DFT results

tetragonal Sr2Pt3AuBi4 (P-4m2, no. 115) | r2SCAN+rVV10 | ρ 11.5 g/cm^3
Ca2Cu2In (Immm) | r2SCAN | ωp 4.18 eV | r.m.s. Fermi speed 6.34 ×10⁵ m/s | ρ0 × λ 19.8 ×10⁻¹⁶ Ω m² | ħω_p,min 2.87 eV | ωp,max 5.31 eV | product of resistivity and electron mean free path along the most favourable axis 13.8 ×10⁻¹⁶ Ω m²
tetragonal BaAg2Bi2 (P4/nmm, no. 129) | r2SCAN+rVV10 | bare intraband plasma frequency ħω_p 3.98 eV | lowest of the three principal unscreened plasma energies 1.67 eV | ħω of the lowest plasmon 10.65 eV | αs (opaque sample) 50 % | visible light transmission (VLT) through a 10 nm film 28 % | spectral width of the hyperbolic regime 0.48 eV
tetragonal Sr2LaCu3O6 (P4/mmm, no. 123) | r2SCAN | magnetic moment 0.00 μB per atom
monoclinic Y4PtPS2 (P2/m, no. 10) | r2SCAN | ωp 2.67 eV | r.m.s. Fermi speed 3.40 ×10⁵ m/s | ρ0 × λ 24.7 ×10⁻¹⁶ Ω m² | ħω_p,min 2.28 eV | ωp,max 2.93 eV | product of resistivity and electron mean free path along the most favourable axis 21.3 ×10⁻¹⁶ Ω m²
monoclinic Ag2Cr2VS6 (C2/m, no. 12) | r2SCAN | dNN(V–S) 2.28 angstrom | dNN(Cr–S) 2.34 angstrom | dNN(Ag–S) 2.36 angstrom
hexagonal ScNi2Cu3 (P6/mmm, no. 191) | r2SCAN | bare intraband plasma frequency ħω_p 4.69 eV | lowest of the three principal unscreened plasma energies 4.46 eV | plasmonic quality factor −ε1/ε2 at 633 nm 0.13 | αs (opaque sample) 34 % | visible light transmission (VLT) through a 10 nm film 24 % | spectral width of the hyperbolic regime 0.00 eV
orthorhombic CoSi2 (Cmce, no. 64) | r2SCAN | mean atomic volume 12.2 Å3/atom [measured: CoSi2 (Fm-3m): volume = 12.87 Å³/atom (diffraction)]